Computed values

orthorhombic ordered W0.25Mo0.75 (Cmmm), uniaxial ε_[010] = -4.5%, ε⊥ = 0 by PET-OMAD-S (machine-learned potential) -> lowest zone-center optical phonon frequency (negative if imaginary) 101.1 cm-1
ordered W0.5Mo0.5O3, sheet, +0.5% uniaxial strain along the shortest lattice vector by PBE -> length of lattice vector a 3.733 Å, unit-cell parameter b 3.845 Å, average nearest-neighbour interatomic distance 1.786 Å, thickness between the outermost atoms 6.434 Å, minimum first-shell distance around O 1.678 Å, maximum first-shell bond length around oxygen 2.035 Å
orthorhombic Cu3Sn (Pmmn), +0.8% biaxial strain parallel to (001) by PBE -> volume 14.7 Å³/atom; vs observed: unstrained Cu3Sn (Pmmn): volume 14.05 Å³/atom (diffraction)
Pb4SnTe5 (C2/m), +1% biaxial strain in the (100) plane by PBEsol -> strain energy 1.419 meV/atom, average in-plane stress (tensile positive) 0.701 GPa